Calculated properties

Calculations on beta-Mn2V2O7 in C2/m with r2SCAN meta-GGA (remark: without LO-TO splitting) yield a highest Γ-point phonon frequency of 823 cm-1.

With DFT-LDA, we obtain for PdNi2Si2 in I4/mmm, No. 139 a mean density of states in a window of roughly ±0.2 eV centred on EF of 0.603 states/eV per atom.

Calculations on CsPbBr3 in P4/mbm (+1.2% biaxial strain in the (001) plane) with PET-MAD-S 1.6 (machine-learned potential) yield a mean atomic volume of 41.4 Å^3/atom. In the lab, unstrained CsPbBr3 (Pnma) shows a volume of 39.83 Å³/atom (diffraction).

Calculations on ordered Y3Ru2Zn0.5Cd0.5 in P4/mmm, No. 123 (at 2 GPa) with BEEF-vdW yield a theoretical E_gap of 0.00 eV.

With DFT (PBEsol), we obtain for CsLiWO4 in I-4 (remark: doubtful: the cell is unstable against strain in DFT) an elastic stiffness constant C11 of 36.32 GPa, an elastic stiffness constant C12 of 15.73 GPa, an elastic stiffness constant C13 of 19.91 GPa, an elastic stiffness constant C33 of 30.96 GPa and an elastic stiffness constant C44 of -70.83 GPa.

Calculations on WMo2Ni in P4/mmm, No. 123 with r2SCAN meta-GGA yield a θD^el of 345.5 K.

Calculations on Pb3CdSeTe3 in Cm, No. 8 (+1% (001) biaxial strain) with GLLB-SC yield a hole conductivity effective mass (directional harmonic mean) of 0.328 m_0.

Calculations on Pd8Ge2Bi in C2/m with SevenNet-0 (machine-learned potential) yield a heat of formation of -0.41 eV atom⁻¹.

With DFT (PBEsol), we obtain for EuAuTeF in P4/nmm, No. 129 a density of 9.877 g/cc, an avg. NN distance rNN of 2.692 Å, a lattice parameter a of 4.207 Å, a cell parameter along the c axis of 9.413 Å and a ⟨dNN⟩ (Au site, 8-fold coordination) of 2.923 Å.

With r2SCAN+D3(BJ), we obtain for ordered ZrS0.5Se1.5 in P-1, No. 2 a mean atomic volume of 25.6 Å^3/atom.

Calculations on InZrN2 in Fd-3m, No. 227 with r2SCAN meta-GGA yield a mean density of states in a window of roughly ±0.4 eV centred on EF of 0.357 states/eV per atom and a relative energy vs. P4/mmm ordering of 47.71 meV/atom.

With DFT (PBEsol), we obtain for HfPdAg in I4mm a heat of formation of -0.51 eV atom⁻¹.

Calculations on V3GeN2 in P63/mmc, No. 194 with MACE-MPA-0 (machine-learned potential) yield a heat of formation of -0.84 eV atom⁻¹.

With DFT (PBEsol), we obtain for Ba2UCdO6 in Fm-3m, No. 225 a mean atomic volume of 15.9 Å^3/atom.

Calculations on FeCu8 in I4/mmm with EAM (force field) yield a mean atomic volume of 11.9 Å^3/atom.

Calculations on NaLi2CrO4 in I-42m (at 2.5 GPa) with r2SCAN meta-GGA yield a volumetric strain of -5.055 %.

With DFT (PBEsol), we obtain for RuTiTaO6 in P42nm, No. 102 (ε_biax = -1.5% in the (001) plane, all other strains zero) a mean density of states in a window of roughly ±0.4 eV centred on EF of 0.340 states/eV per atom, a spin polarisation in the vicinity of the Fermi level of -44.07 %, a largest atomic spin magnetic moment of 0.728 Bohr magnetons, a strain-induced change in total energy of 9.350 meV/atom and a mean in-plane stress σ∥ (positive = tensile) of -8.959 GPa.

With HSE06 hybrid DFT, we obtain for MnSn3O8 in R-3m, No. 166 a total magnetic moment per atom of 0.25 Bohr magnetons per atom.

With HSE06 hybrid DFT, we obtain for Sr2Ca2Sb2Se in I4/mmm a density of 3.928 g/cc, an avg. NN distance rNN of 2.964 Å, a lattice parameter a of 5.324 Å, a cell parameter along the c axis of 17.23 Å and a first-shell ⟨d⟩ at the Sr site of 3.080 Å.

With r2SCAN meta-GGA, we obtain for PtNi3S6 in R3, No. 146 a heat of formation of -0.38 eV atom⁻¹.

With r2SCAN meta-GGA, we obtain for Cs2NbCl4I2 in I4/mmm, No. 139 a mean atomic volume of 35.9 Å^3/atom.

Calculations on LiSmPd2P2 in P-3m1, No. 164 (-2.4% uniaxial strain parallel to [1-100]) with DFT (PBEsol) yield a mean atomic volume of 15.9 Å^3/atom.

Calculations on MgTa2S4 in Pnnm, No. 58 with DFT (PBEsol) (remark: doubtful) yield a CBM effective mass of 0.49 m_0.

Calculations on UAs2 (uranium diarsenide) in Pnma, No. 62 with PBEsol+SOC yield a mean density of states in a window of roughly ±0.4 eV centred on EF of 1.657 states/eV per atom, a largest atomic spin magnetic moment of 1.486 Bohr magnetons and a magnitude of the largest atomic orbital magnetic moment of 1.821 Bohr magnetons. When UAs2 (P4/nmm) is measured, the ordered moment is 1.6 μB (for U, 4.2 K).